{"compound": "NaIn₂Cl₃", "space_group": "Immm, No. 71", "method": "DFT-HSE06", "mean atomic volume [Å³ per atom]": 29.7}
{"compound": "In₅GaSb₆", "space_group": "P3m1, No. 156", "system": "pressurized to 6 GPa", "method": "PET-OMAD-S+D3(BJ) (machine-learned potential)", "mean atomic volume [Å³ per atom]": 29.3}
{"compound": "Sn5Pb3Si2", "space_group": "Imm2", "system": "-3% biaxial strain in the (010) plane", "method": "DFT-r2SCAN", "mean atomic volume [Å³ per atom]": 32.6}
{"compound": "Fe₃Ni₅", "space_group": "R3̄m, No. 166", "system": "pressurized to 2.5 GPa", "method": "DFT-r2SCAN", "mean atomic volume [Å³ per atom]": 10.9}
{"compound": "Sn₄Ge₂Se₃Te₃", "space_group": "P2/m, No. 10", "system": "under biaxial strain of -0.5% in the (001) plane", "method": "DFT-PBEsol", "mean atomic volume [Å³ per atom]": 26.7}
{"compound": "Ba₆FeCoC₈", "space_group": "P1̄, No. 2", "method": "DFT-PBEsol", "mean atomic volume [Å³ per atom]": 20.0}
{"compound": "Lu₃AlO", "space_group": "Pm3̄m, No. 221", "method": "mBEEF", "mean atomic volume [Å³ per atom]": 19.2}
{"compound": "HfTiPt₃Ni₃", "space_group": "Fmmm, No. 69", "method": "PET-MAD-S 1.6 (machine-learned potential)", "mean atomic volume [Å³ per atom]": 13.9}
{"compound": "Cu₂NbVO₆", "space_group": "R3, No. 146", "system": "-3% uniaxial deformation along [0001]", "method": "DFT-r2SCAN", "mean atomic volume [Å³ per atom]": 10.4}
{"compound": "MgVO₃", "space_group": "Cmcm, No. 63", "method": "WC", "mean atomic volume [Å³ per atom]": 14.0, "measured": "MgVO3 (Cmmm): volume = 13.88 Å³/atom (diffraction)"}
{"compound": "Ta₂V₄FeIr", "space_group": "Pm, No. 6", "system": "-0.5% uniaxial deformation along [010]", "method": "DFT-r2SCAN", "mean atomic volume [Å³ per atom]": 14.2}
{"compound": "Ba₂IrO₄", "space_group": "I4/mmm, No. 139", "system": "under biaxial strain of +1% in the (001) plane", "method": "DFT-r2SCAN", "mean atomic volume [Å³ per atom]": 15.6}
{"compound": "Mg₄Au₃Sb", "space_group": "I4/mmm, No. 139", "method": "PET-MAD-S 1.6 (machine-learned potential)", "remark": "doubtful: it relaxed to a cell whose proportions differ from the given one's by over 8%", "mean atomic volume [Å³ per atom]": 19.0}
{"compound": "In₄GaSb₅", "space_group": "R3̄m, No. 166", "method": "DFT-r2SCAN", "mean atomic volume [Å³ per atom]": 27.3}
{"compound": "ilmenite-type zinc metastannate", "space_group": "R3̄, No. 148", "system": "pressurized to 10 GPa", "method": "vdW-DF2", "mean atomic volume [Å³ per atom]": 11.8}
{"compound": "YZn₂AlGa", "space_group": "P4/nmm, No. 129", "method": "PET-OMat-S (machine-learned potential)", "mean atomic volume [Å³ per atom]": 18.4}
{"compound": "W3TaB4", "space_group": "Amm2", "method": "PET-MAD-S 1.6 (machine-learned potential)", "mean atomic volume [Å³ per atom]": 10.5}
{"compound": "lead zirconate", "space_group": "R3̄c, No. 167", "method": "DFT-HSE06", "mean atomic volume [Å³ per atom]": 14.1, "measured": "PbZrO3 (Pbam): volume = 14.25 Å³/atom (300 K, diffraction)"}
{"compound": "Ti₅Te₄", "space_group": "I4/m, No. 87", "system": "under biaxial strain of +1.6% in the (100) plane", "method": "DFT-r2SCAN", "mean atomic volume [Å³ per atom]": 22.0, "measured": "unstrained Ti5Te4 (I4/m): volume = 21.65 Å³/atom (diffraction)"}
{"compound": "K3In2Br5", "space_group": "I4/mmm", "system": "-3.6% biaxial strain in the (100) plane", "method": "DFT-r2SCAN", "mean atomic volume [Å³ per atom]": 34.8}
{"compound": "LiH₃NCl", "space_group": "P2₁, No. 4", "method": "HSE06+D3", "mean atomic volume [Å³ per atom]": 11.6}
{"compound": "famatinite-type In3GaAs4", "space_group": "I-42m", "method": "DFT (LDA)", "mean atomic volume [Å³ per atom]": 25.9}
{"compound": "In₄Ga₂Te₃Se₃", "space_group": "P3m1, No. 156", "system": "under biaxial strain of +1.2% in the (0001) plane", "method": "rev-vdW-DF2", "mean atomic volume [Å³ per atom]": 31.6}
{"compound": "Cr₅Ir", "space_group": "P4/mmm, No. 123", "method": "DFT-PBEsol", "mean atomic volume [Å³ per atom]": 11.7}